Formula  Symmetry  System  measured  Theory  Result
dicalcium plumbide (Ca$_{2}$Pb)  Pnma, orthorhombic  -  band gap = 0.46 eV (PbCl2 type), band gap = 0.46 eV (temperature dependence of resistivity)  HSE06  calculated minimum direct band gap 0.37 eV; calculated E$_{g}$^SOC 0.23 eV
KInTe$_{2}$  I4/mcm, tetragonal  (211) face  -  r2SCAN+rVV10  surface energy per unit area 0.4 J m⁻²
TiSb$_{12}$O$_{20}$  I23, cubic  (211) face  -  r2SCAN  surface energy per unit area 0.3 J m⁻²
La$_{2}$Pt$_{2}$O$_{7}$  Fd-3m, cubic  -  -  r2SCAN  E$_{f}$ -2.1 eV/atom
sodium manganate(VII) (NaMnO$_{4}$)  P2$_{1}$/c, monoclinic  -  -  r2SCAN+rVV10  E$_{f}$ -1.5 eV/atom
CoSn  P213  (100) surface, no spin  -  PBEsol  work function Φ 4.4 eV
Ca$_{2}$RuH$_{6}$  Fm-3m, cubic  -  density = 3.32 g/cm³ (fluorite-type metal lattice)  r2SCAN  ρ 3.35 g cm⁻³; energy above the convex hull of competing phases -265 meV per atom; cohesive energy 3.43 eV/atom
Th2S3-type titanium sesquioxide  Pnma, orthorhombic  -  Ti2O3 (R-3c): shear modulus = 94.5 GPa  r2SCAN+U  shear modulus of elasticity 137 GPa; tensile modulus 338 GPa
NbTe$_{4}$Br  C2/c, monoclinic  -  -  r2SCAN+rVV10  ρ 6.14 g cm⁻³; energy above the convex hull of competing phases 18 meV per atom; cohesive energy 3.46 eV/atom
BaV$_{4}$O$_{9}$  P2/c, monoclinic  -  volume = 11.73 Å³/atom (250 K, diffraction)  r2SCAN+U  volume per atom 12 Å³/atom
SbHPOBr3F6  Pnma  -  -  diffusion Monte Carlo on cohesion (with LDA's fixed nodes)  E$_{coh}$ (DMC) 3.36 eV/atom
PrTiGe  P4/nmm  -  volume = 22.24 Å³/atom (diffraction)  r2SCAN  volume per atom 23 Å³/atom
LaPd$_{2}$Al$_{2}$  P4/nmm, tetragonal  (101) face  -  r2SCAN  surface energy per unit area 1.4 J m⁻²
Ba$_{3}$Sb$_{2}$O  Pbam, orthorhombic  -  -  r2SCAN  ρ 5.43 g cm⁻³; energy above the convex hull of competing phases -22 meV per atom; cohesive energy 4.10 eV/atom
B20 CrGe  P213  -  -  PBEsol  highest magnetic moment on any atom 0.70 Bohr magnetons; magnetization 0.33 T; magnitude of the spin polarization at the Fermi level 28 %; E(lowest non-FM order) − E(FM) 5 meV per magnetic atom
AlSiCN  P3m1  no spin  -  r2SCAN  E$_{f}$ -0.5 eV/atom
BaSr$_{2}$Sb$_{2}$O$_{8}$  R-3m, rhombohedral  -  -  r2SCAN  magnetic moment per atom 0.0 μB per atom
ZrNbC$_{2}$  R-3m, rhombohedral  -  -  r2SCAN  E$_{f}$ -0.8 eV/atom
CaAs$_{2}$P  P-1, triclinic  -  -  r2SCAN+rVV10  energy above the convex hull of competing phases 25 meV per atom; electronic density of states at the Fermi level N(E$_{F}$) 0.01 per eV per atom
ZnBe3Te4  I-42m  -  -  r2SCAN+rVV10  magnetic moment per atom 0.0 μB per atom
MnAl$_{5}$  R-3c, rhombohedral  ISPIN = 1  -  r2SCAN  ρ 3.73 g cm⁻³; cohesive energy 3.57 eV/atom; electronic density of states at the Fermi level N(E$_{F}$) 0.343 per eV per atom
Sc$_{2}$O$_{2}$Se  P6$_{3}$/mmc, hexagonal  -  -  r2SCAN  shear modulus of elasticity 72 GPa; tensile modulus 183 GPa
SmPt2Si2(101) slab  P4/nmm  -  -  r2SCAN  surface energy per unit area 1.5 J m⁻²
wurtzite-derived Mg$_{2}$PN$_{3}$  -  -  volume = 10.87 Å³/atom (diffraction)  r2SCANh  volume per atom 11 Å³/atom
Cs2Mg3Te4  Ibam  -  -  r2SCAN+rVV10  E$_{f}$ -1.2 eV/atom
R-12 (CCl$_{2}$F$_{2}$)  Fdd2, orthorhombic  -  -  the RPA on formation and cohesion (on r2SCAN's orbitals)  RPA cohesive energy 3.21 eV/atom; RPA formation energy -1.04 eV/atom
Nb$_{2}$MoO$_{6}$  P2/c, monoclinic  -  -  r2SCAN+U  volume per atom 12 Å³/atom
Y$_{2}$Ge$_{3}$  Immm, orthorhombic  -  -  r2SCAN  volume per atom 22 Å³/atom
CsCl-type CaTl  -  -  -  r2SCAN  ρ 7.09 g cm⁻³; energy above the convex hull of competing phases -66 meV per atom; cohesive energy 2.62 eV/atom; electronic density of states at the Fermi level N(E$_{F}$) 0.44 per eV per atom
YTl  Cmcm  no spin  YTl (Pm-3m): volume = 26.39 Å³/atom (diffraction)  r2SCAN  volume per atom 28 Å³/atom
BaPtI$_{6}$  R-3, rhombohedral  -  -  r2SCAN  magnetic moment per atom 0.0 μB per atom
Li$_{4}$TiS$_{4}$  I-42m, tetragonal  -  -  AMSET (on r2SCAN's bands)  μ$_{e}$ in the photovoltaic cell 12.9 cm²/(V s); hole mobility in the cell 6.0 cm²/(V s)